Calculated properties

Ga2S2Te (space group I41md, #109), pressurized to 2 GPa; PET-OMat-S+D3(BJ) (machine-learned potential); mean atomic volume: 23.5 A^3/atom
CN3Ti4 (space group P4/mmm, #123), -1% axial strain in the [001] direction; PBE; average Poisson strain: 0.199 %
MoP4ReTa2 (space group Pmm2, #25); PET-OMAD-S (machine-learned potential); Hill shear modulus: 109.0 GPa; Young's modulus (Voigt–Reuss–Hill average): 280.1 GPa; ν (Hill average): 0.285; aggregate compressional wave velocity V_P: 5.766 km/s; polycrystalline transverse sound velocity: 3.164 km/s; Θ_D (elastic): 429.3 K
SSiSr3 (space group P3m1, #156), pressurized to 2 GPa; PBEsol; calculated E_gap: 0.47 eV
SSeW (space group P-3m1, #164); r²SCAN+rVV10; mean atomic volume: 19.6 A^3/atom
lead telluride (PbTe), sheet; HSE06; CBM depth below vacuum: 3.12 eV
tetragonal zirconium dioxide, +2% isotropic strain within the (110) plane; HSE06@PBE; calculated E_gap: 6.03 eV; vs experiment: unstrained ZrO2 (tetragonal, P42/nmc): band gap = 5.8 eV
PtSeTe (space group P3m1, #156); rVV10; mean atomic volume: 23.9 A^3/atom
Cu2CoAl (space group P3m1); LDA (VWN); N(E) within ~0.2 eV of E_F: 0.751 states/eV per atom; Fermi velocity averaged over the Fermi surface: 3.237 10⁵ m/s; spin polarisation in the vicinity of the Fermi level: -33.52 %
Al2HfO6Pb (space group P4/mmm, #123), pressurized to 6 GPa; PBE (remark: without LO-TO splitting); top zone-centre optical mode: 855 cm⁻¹
MgO6Zn5 (space group R3, #146), -1% isotropic strain within the (0001) plane; PBE; hole effective mass (harmonic mean over directions): 0.596 m₀; total energy per atom referenced to zero strain: 1.710 meV per atom; ⟨σ_∥⟩ (tension positive): -2.095 GPa
Ge2SrZn2 (space group I4/mmm, #139), pressurized to 0.5 GPa; PBE; N(E) within ~0.2 eV of E_F: 0.241 states/eV per atom
NbPCl (space group P-6m2); LDA; N(E) within ~0.2 eV of E_F: 0.486 states/eV per atom
Hf2N8Si3Zr (space group P1, #1); r²SCAN+D3(BJ)-ATM; average electron effective mass: 1.04 m₀
GaInN2 (space group P3m1, #156), pressurized to 8 GPa; PBE+D3(BJ); lowest Γ-point phonon frequency excluding acoustic modes (imaginary reported as negative): 98.25 cm⁻¹
Al2Ga3InP6 (space group Cm, #8); PET-OMAD-S (machine-learned potential); lowest Γ-point phonon frequency excluding acoustic modes (imaginary reported as negative): 52.23 cm⁻¹
Co2Fe3Pd7 (space group P-4m2, #115); RPBE; magnetic moment per atom: 1.28 Bohr magnetons per atom
Ba3O9SnTi2 (space group Cmm2, #35); PBEsol; mass density: 6.417 g cm⁻³; average nearest-neighbor distance: 2.111 Å; cell parameter a: 5.680 Å; cell length b: 17.05 Å; unit-cell edge length c: 4.118 Å; average nearest-neighbor distance at the 6-coordinate Sn site: 2.070 Å
ilmenite NaSbO3 (space group R-3), -1.2% biaxial strain in the (0001) plane; HSE06@PBE; calculated E_g (direct): 4.625 eV; vs experiment: unstrained NaSbO3 (ilmenite, R-3): band gap = 3.6 eV
LaNaO6Zr2 (space group I-42m, #121); PBE; hole effective mass (harmonic mean over directions): 1.270 m₀
rock-salt hafnium nitride (space group Fm-3m, #225); PBE; N(E) within ~0.2 eV of E_F: 0.314 states/eV per atom; Fermi velocity averaged over the Fermi surface: 10.63 10⁵ m/s; Hill shear modulus: 157.9 GPa; Young's modulus (Voigt–Reuss–Hill average): 397.0 GPa; second-order elastic constant C11: 595.5 GPa; second-order elastic constant C12: 110.5 GPa; vs experiment: shear modulus = 202 GPa (cubic), Young's modulus = 411 GPa (rock salt), C11 = 679 GPa (rock salt), C12 = 119 GPa (rock salt)
TaNbCN (space group P3m1); PET-MAD-S 1.6 (machine-learned potential); lowest Γ-point phonon frequency excluding acoustic modes (imaginary reported as negative): 121.4 cm⁻¹
CdPbS2 (space group P-6m2, #187); PBE+D3(BJ); formation energy from the elements: -0.38 eV/atom
CaCdSb2Zn (space group P3m1, #156), +2% isotropic strain within the (0001) plane; PBEsol; mean atomic volume: 27.0 A^3/atom
Ti3SeS5, sheet; MS2; VBM depth below vacuum: 5.64 eV
HfMoN2 (space group P-6m2); PET-OMat-S (machine-learned potential); formation energy from the elements: -0.89 eV/atom
InN3ScY (space group Cmmm, #65); PBEsol (remark: doubtful: it includes the strain energy of another functional's geometry); formation energy from the elements: -1.21 eV/atom
MnAl2TiO6 (space group R3); PBEsol; formation energy from the elements: -2.75 eV/atom
Nb4Ni2O13Rb2 (space group C2/m, #12); PBE+U; largest local spin magnetic moment μ_spin: 1.790 Bohr magnetons
YNbO4 (space group I41/a), on the lattice of YVO4; HSE06; calculated E_gap: 5.50 eV; vs experiment: YNbO4 (C2/c): optical gap = 4.4 eV (at an unstated temperature, from Tauc plots of transmittance, on a single crystal)
InGa3Te4 (space group P3m1), -2% biaxial strain in the (0001) plane; LDA; mean atomic volume: 29.6 A^3/atom
WN (space group P63mc); LDA; N(E) within ~0.2 eV of E_F: 0.654 states/eV per atom; Fermi velocity averaged over the Fermi surface: 4.095 10⁵ m/s